Task: estimate the r2SCAN+rVV10 result for triclinic KGeTe3 (P-1).
Answer: gap slope with pressure -85.5 meV/GPa, calculated gap slope with log volume 1.45 eV, calculated least direct gap slope with log volume 0.36 eV and hydrostatic bulk modulus 17.0 GPa

Q: What does r2SCAN meta-GGA give for beta-Al2Ca3N4?
A: The gap slope with pressure is -0.1 meV/GPa, the calculated gap slope with log volume is 0.01 eV, the calculated least direct gap slope with log volume is 0.01 eV and the hydrostatic bulk modulus is 120 GPa.

Task: estimate the r2SCAN meta-GGA result for GeV4Se4S4 (F-43m).
Answer: gap slope with pressure -23.3 meV/GPa, calculated gap slope with log volume 1.23 eV, calculated least direct gap slope with log volume -0.96 eV, log moment slope with log volume 1.38 and hydrostatic bulk modulus 52.7 GPa

Task: estimate the r2SCAN meta-GGA result for orthorhombic CdMgO2 (Pmmn).
Answer: gap slope with pressure 24.1 meV/GPa, calculated gap slope with log volume -3.72 eV, calculated least direct gap slope with log volume -4.74 eV and hydrostatic bulk modulus 154 GPa

Q: What does r2SCAN+rVV10 give for SnTeS4 (P2/m)?
A: The gap slope with pressure is -79.8 meV/GPa, the calculated gap slope with log volume is 1.97 eV, the calculated least direct gap slope with log volume is -0.05 eV and the hydrostatic bulk modulus is 24.7 GPa.

Task: estimate the r2SCAN meta-GGA result for Zn2PN3 (Cmc21).
Answer: gap slope with pressure 36.9 meV/GPa, calculated gap slope with log volume -7.21 eV, calculated least direct gap slope with log volume -6.29 eV and hydrostatic bulk modulus 196 GPa

Q: What does r2SCAN+rVV10 give for trigonal Cd2SrAs2 (P-3m1)?
A: The gap slope with pressure is 59.5 meV/GPa, the calculated gap slope with log volume is -3.28 eV, the calculated least direct gap slope with log volume is -3.28 eV and the hydrostatic bulk modulus is 55.1 GPa.

Task: estimate the r2SCAN+U result for tavorite LiCoSO4F.
Answer: gap slope with pressure -15.3 meV/GPa, calculated gap slope with log volume 0.98 eV, calculated least direct gap slope with log volume 0.89 eV, log moment slope with log volume 0.01 and hydrostatic bulk modulus 64.0 GPa

Q: What does r2SCAN+rVV10 give for orthorhombic MgNa2Se2 (Ibam)?
A: The gap slope with pressure is 115 meV/GPa, the calculated gap slope with log volume is -3.23 eV, the calculated least direct gap slope with log volume is -3.23 eV and the hydrostatic bulk modulus is 28.0 GPa.

Q: What does r2SCAN meta-GGA give for tetragonal ADA (NH6AsO4)?
A: The gap slope with pressure is 73.9 meV/GPa, the calculated gap slope with log volume is -2.10 eV, the calculated least direct gap slope with log volume is -2.29 eV and the hydrostatic bulk modulus is 28.4 GPa.

Task: estimate the r2SCAN meta-GGA result for monoclinic Pb2Zn3P2O14Te2 (P21/c).
Answer: gap slope with pressure -7.2 meV/GPa, calculated gap slope with log volume 0.47 eV, calculated least direct gap slope with log volume -0.11 eV and hydrostatic bulk modulus 65.6 GPa

Q: What does r2SCAN+rVV10 give for orthorhombic SnMnBaSe4 (Fdd2)?
A: The gap slope with pressure is -16.7 meV/GPa, the calculated gap slope with log volume is 0.53 eV, the calculated least direct gap slope with log volume is 0.53 eV, the log moment slope with log volume is 0.05 and the hydrostatic bulk modulus is 31.8 GPa.

Q: What does r2SCAN meta-GGA give for monoclinic Mg2(PO4)(OH)·3H2O (P21/c)?
A: The gap slope with pressure is 95.4 meV/GPa, the calculated gap slope with log volume is -5.19 eV, the calculated least direct gap slope with log volume is -5.19 eV and the hydrostatic bulk modulus is 54.4 GPa.

Q: What does r2SCAN+U give for trigonal W2AlInO8 (P-3m1)?
A: The gap slope with pressure is -271 meV/GPa, the calculated gap slope with log volume is 9.08 eV, the calculated least direct gap slope with log volume is 8.77 eV and the hydrostatic bulk modulus is 33.5 GPa.

Q: What does r2SCAN meta-GGA give for orthorhombic MoAgNaO4 (Pnma)?
A: The gap slope with pressure is -7.1 meV/GPa, the calculated gap slope with log volume is 0.35 eV, the calculated least direct gap slope with log volume is 0.17 eV and the hydrostatic bulk modulus is 49.6 GPa.

Task: estimate the r2SCAN meta-GGA result for BaMg2S3 (Immm).
Answer: gap slope with pressure -38.1 meV/GPa, calculated gap slope with log volume 2.21 eV, calculated least direct gap slope with log volume 1.89 eV and hydrostatic bulk modulus 58.0 GPa

Task: estimate the r2SCAN+rVV10 result for triclinic C2H7GdO8S (P-1).
Answer: gap slope with pressure 78.3 meV/GPa, calculated gap slope with log volume -4.05 eV, calculated least direct gap slope with log volume -4.61 eV, log moment slope with log volume 0.00 and hydrostatic bulk modulus 51.8 GPa

Q: What does r2SCAN meta-GGA give for normal spinel SnMg2O4 (Fd-3m)?
A: The gap slope with pressure is 29.6 meV/GPa, the calculated gap slope with log volume is -4.67 eV, the calculated least direct gap slope with log volume is -4.67 eV and the hydrostatic bulk modulus is 158 GPa.

Q: What does r2SCAN meta-GGA give for rhombohedral P3Te2O12 (R-3)?
A: The gap slope with pressure is 41.3 meV/GPa, the calculated gap slope with log volume is -1.51 eV, the log moment slope with log volume is -0.01 and the hydrostatic bulk modulus is 36.6 GPa.

Task: estimate the r2SCAN+rVV10 result for BaAg2SiSe3S (Cm).
Answer: gap slope with pressure -17.0 meV/GPa, calculated gap slope with log volume 0.79 eV, calculated least direct gap slope with log volume 3.13 eV and hydrostatic bulk modulus 46.7 GPa

Task: estimate the r2SCAN+U result for triclinic SnFe2LaO6 (P1).
Answer: gap slope with pressure -26.3 meV/GPa, calculated gap slope with log volume 3.69 eV, calculated least direct gap slope with log volume 3.23 eV, log moment slope with log volume 0.15 and hydrostatic bulk modulus 140 GPa

Task: estimate the r2SCAN+rVV10 result for monoclinic AlSr2SiP (P21/m).
Answer: gap slope with pressure -19.5 meV/GPa, calculated gap slope with log volume 0.75 eV, calculated least direct gap slope with log volume 2.13 eV and hydrostatic bulk modulus 38.6 GPa

Task: estimate the r2SCAN+rVV10 result for CuPt-ordered In2AsP (R3m).
Answer: gap slope with pressure 84.1 meV/GPa, calculated gap slope with log volume -5.49 eV, calculated least direct gap slope with log volume -5.49 eV and hydrostatic bulk modulus 65.2 GPa

Q: What does r2SCAN+rVV10 give for triclinic C15H9N3O2 (P-1)?
A: The gap slope with pressure is -93.4 meV/GPa, the calculated gap slope with log volume is 1.25 eV, the calculated least direct gap slope with log volume is 1.18 eV and the hydrostatic bulk modulus is 13.4 GPa.

Task: estimate the r2SCAN+rVV10 result for monoclinic AsS2 (C2).
Answer: gap slope with pressure -98.6 meV/GPa, calculated gap slope with log volume 1.48 eV, calculated least direct gap slope with log volume 1.63 eV and hydrostatic bulk modulus 15.0 GPa

Q: What does r2SCAN+rVV10 give for tetragonal In5AgS8 (P-42m)?
A: The gap slope with pressure is 20.8 meV/GPa, the calculated gap slope with log volume is -0.70 eV, the calculated least direct gap slope with log volume is -0.31 eV and the hydrostatic bulk modulus is 33.7 GPa.
In the lab, In5AgS8 (spinel, Fd-3m) shows a pressure slope of the gap of 47 meV/GPa (298 K, indirect gap, optical absorption).

Q: What does r2SCAN meta-GGA give for monoclinic K3PrP2O8 (P21/m) (remark: 4f levels left out)?
A: The gap slope with pressure is 35.8 meV/GPa, the calculated gap slope with log volume is -1.99 eV, the calculated least direct gap slope with log volume is -1.96 eV and the hydrostatic bulk modulus is 55.7 GPa.

Task: estimate the r2SCAN meta-GGA result for cubic Pt3Hf3Sb4 (I-43d).
Answer: gap slope with pressure -0.9 meV/GPa, calculated gap slope with log volume 0.13 eV, calculated least direct gap slope with log volume -1.09 eV and hydrostatic bulk modulus 143 GPa

Q: What does r2SCAN+rVV10 give for trigonal Mg3Sb2?
A: The gap slope with pressure is -30.1 meV/GPa, the calculated gap slope with log volume is 1.42 eV and the hydrostatic bulk modulus is 47.3 GPa.
In experiments on it, the bulk modulus is 38 GPa (trigonal CaAl2Si2-type, 300 K, equation of state fit to powder XRD).

Q: What does r2SCAN meta-GGA give for CuScS2 (C2/m)?
A: The gap slope with pressure is -26.8 meV/GPa, the calculated gap slope with log volume is 2.02 eV, the calculated least direct gap slope with log volume is 1.99 eV and the hydrostatic bulk modulus is 75.3 GPa.

Q: What does r2SCAN+rVV10 give for gamma-In2Se3 (P61)?
A: The gap slope with pressure is -12.4 meV/GPa, the calculated gap slope with log volume is 0.34 eV, the calculated least direct gap slope with log volume is 0.34 eV and the hydrostatic bulk modulus is 27.7 GPa.
In the lab, In2Se3 (P61) shows a bulk modulus of 28.2 GPa (powder, synchrotron X-ray diffraction to 3 GPa).

Q: What does r2SCAN+rVV10 give for orthorhombic ZrNBr (Pmmn)?
A: The gap slope with pressure is -0.8 meV/GPa, the calculated gap slope with log volume is 0.02 eV, the calculated least direct gap slope with log volume is 0.02 eV and the hydrostatic bulk modulus is 28.7 GPa.